Calculations on Ga3P2As in P3m1 (lattice parameters set to In3P2As values) with DFT (LDA) yield a bulk modulus of 23 GPa.

Calculations on L12 PtNi3 in Pm-3m (lattice parameters set to PtCu3 values) with PET-OMat-S (machine-learned potential) yield a GH of 68.47 GPa, a VRH Young's modulus of 177.9 GPa, a c11 of 213.5 GPa, a c12 of 114.7 GPa, a c44 of 85.26 GPa and a Poisson's ratio (Voigt–Reuss–Hill average) of 0.299.

Calculations on CuAu-ordered AgInSe2 with DFT-PBE yield a calculated band-gap energy of 0.00 eV. When AgInSe2 (chalcopyrite, I-42d) is measured, the band gap is 1.24 eV (direct).

With MACE-MPA-0+D3(BJ) (machine-learned potential), we obtain for ordered In0.5Ga0.5S in P-6m2 (+1.5% (0001) biaxial strain) a volume per atom of 25.0 Å3/atom.

With PW91, we obtain for half-Heusler HfPtGe a min. optical phonon freq. at Γ (imag. as negative) of 163.6 cm^-1 and a ne − no of 0.000.

With PBEsol+D3(BJ), we obtain for AlB3N4 in P-43m (+4.5% [111] uniaxial strain, lateral dimensions fixed) a strain energy Es of 27.32 meV atom⁻¹ and a uniaxial stress (tension positive) of 27.63 GPa.

With DFT-PBEsol, we obtain for Sr2ZnTeO6 in C2/m (-0.75% biaxial strain in the (001) plane) (remark: doubtful) a hole effective mass mh* harmonically averaged over directions of 1.149 m_e.

Calculations on W2MoO9 in Cmmm (+0.75% (001) biaxial strain) with HSE06@PBE yield a calculated Eg (direct) of 2.497 eV.

Calculations on LiMgVO4 in Cmcm with PBE+U yield a maximum site-projected spin moment of 0.000 μB.

Calculations on zinc blende ZnS in F-43m with PET-OMAD-S (machine-learned potential) yield a volume per atom of 19.2 Å3/atom. Experimentally, it has a volume of 19.78 Å³/atom (diffraction).

Calculations on ZrO2 in P42/nmc (-2% (001) biaxial strain) with DFT-PBE yield a min. optical phonon freq. at Γ (imag. as negative) of 111.0 cm^-1, a one-third of the trace of the high-frequency dielectric tensor of 5.458, an orientationally averaged refractive index in the long-wavelength limit of 2.336 and a ne − no of -0.110. As measured, ZrO2 (tetragonal, P42/nmc) has a refractive index of 2.05 (film, visible region, approximate). As measured, unstrained ZrO2 (baddeleyite, P21/c) has a size of the birefringence of 0.07 (greatest minus least index). As measured, unstrained ZrO2 (tetragonal, P42/nmc) has an electronic permittivity of 4.9 (average over directions).

Calculations on Rb2CsScF6 in I4/m with PET-MAD-S 1.6+D3(BJ) (machine-learned potential) yield a volume per atom of 20.0 Å3/atom.